Simulation summary

Within DFT (LDA), a free-standing 2D crystal of titanium rhodium chloride TiRhCl₆ in No. 5 (1 layer thick) (remark: doubtful: the cell's symmetry or starting geometry may have kept it from a lower structure) is found to have a work function φ of 5.33 eV.
Within DFT (PBE), SiTeS in No. 24 is found to have an average distance between Te and its 2 nearest neighbours of 2.526 Å.
Within DFT (PBE), the (100) face of hafnium titanium oxide HfTiO₄ in No. 119 (7.8 Å thin film) is found to have an E_vac − E_VBM of 6.86 eV.
A neutral vacant nitrogen site (next to 1 Hf, 3 Ti and 2 Zr) in hafnium zirconium titanium nitride HfZr₂Ti₃N₆ in No. 1 (pure-element reservoirs, 36-atom supercell) was studied in optB88-vdW (remark: doubtful: it includes the strain energy of another functional's geometry), where its E_form equals 3.53 eV.
Within PW91, the (101) face of lanthanum iron silicide LaFeSi in No. 129 (10.5 Å thin film) (remark: doubtful: it includes the strain energy of another functional's geometry) is found to have an E_surf of 1.42 J m⁻².
A neutral vacant nitrogen site in titanium aluminum nitride Ti₂AlN in No. 194 (32-atom simulation cell) was studied in DFT (PBEsol), where its average nearest-neighbor outward relaxation at the defect site equals 0.053 Å and its largest atomic shift in the host crystal equals 0.055 Å.
Bi₃Y₂SbO₈Br₂ in No. 107 was studied in DFT (PBEsol), where its m_e* equals 0.24 m_e.
Within AM05, the rubidium cadmium bromide RbCdBr₃ in No. 221 is found to have a highest Γ-point phonon frequency of the simulation cell of 176.7 cm^-1.
Within DFT (PBEsol), the Ga₂NP(112̄0) surface in No. 156 (3.5 Å thin film) is found to have an E_vac − E_VBM of 5.54 eV.
the AlIn₂Sb₂As(112̄0) surface in No. 156 (11.1 Å thin film) was studied in SevenNet-0 (machine-learned potential), where its E_surf equals 0.37 J m⁻².
the zinc oxide ZnO in No. 136 was studied in WC, where its computed band gap E_g equals 0.66 eV. When ZnO (hexagonal, P63mc) is measured, the band gap is 3.3 eV.
N substituting for O in stishovite (SiO2) in P42/mnm (12.5% N) was studied in mBJ (remark: doubtful), where its computed largest gap near E_F equals 3.365 eV. As measured, undoped SiO2 (P42/mnm) has an optical gap of 8.75 eV (single crystal, 290 K, optical absorption threshold).
Within DFT (PBE), neutral interstitial lithium in monoclinic GaInO₃ in No. 12 (pure-element reservoirs, 30-atom supercell) is found to have an E_form of -0.84 eV.
Substitutional hafnium on the strontium site in intermetallic SrAg₂ in No. 74 (1/8 substitution) was studied in SevenNet-l3i5 (machine-learned potential), where its substitution energy E_sub equals 2.56 eV.
Within DFT (PBEsol), cubic SrF₂ is found to have an average volume per atom of 15.9 Å^3/atom. Measurements on SrF2 (Fm-3m) find a volume of 16.26 Å³/atom (diffraction).
Within PET-OMat-S (machine-learned potential), the Ge₃Si(100) surface in No. 115 (hydrogen-terminated film, 5.9 Å thick) is found to have an excess energy per unit surface area vs. the bulk and free H₂ molecules of 0.199 J m⁻².
Within TPSS, a free-standing 2D crystal of MoWSO₃ (remark: doubtful) is found to have an E_vac − E_VBM of 5.20 eV.
Na₉Sb₂P in No. 71 was studied in PET-MAD-S 1.6 (machine-learned potential), where its shear sound speed (polycrystalline) equals 2.359 km s⁻¹ and its elastic Debye temperature θ_D equals 268.4 K.
A neutral tellurium-on-selenium antisite (6-fold site) in a sheet of Sc₄Se₃Te₃ (pure-element reservoirs, 20-atom supercell) was studied in MACE-MPA-0 (machine-learned potential), where its E_form equals 0.81 eV.
Within DFT (r2SCAN), the (100) face of barium manganese germanide BaMnGe in No. 129 (9.9 Å thin film) (remark: doubtful: this method may have relaxed the cell to another structure than the given one) is found to have a work function φ of 2.48 eV.
A neutral O vacancy (site 4 of 5) in MgZn4O5 in R3m (30-atom cell) was studied in PBE+D4, where its computed largest gap near E_F equals 1.098 eV and its computed occupied-unoccupied gap equals 1.098 eV. As measured, Zn0.8Mg0.2O (alloy, wurtzite, P63mc) has an optical gap of 3.75 eV (film, 300 K, nominal composition, Mg fraction 0.1725 by EDX, Tauc plot of absorption).
Within DFT (r2SCAN), a free-standing 2D crystal of tungsten molybdenum telluride WMoTe₄ in No. 8 (1 layer thick) is found to have an E_vac − E_VBM of 4.87 eV.
the zinc-blende BP(110) surface in No. 216 (6.4 Å thin film) was studied in hybrid DFT (HSE06), where its electron affinity equals 4.84 eV.
Ge₅SSe₂Te₂ in No. 8 was studied in HSEsol, where its computed band gap E_g equals 0.50 eV.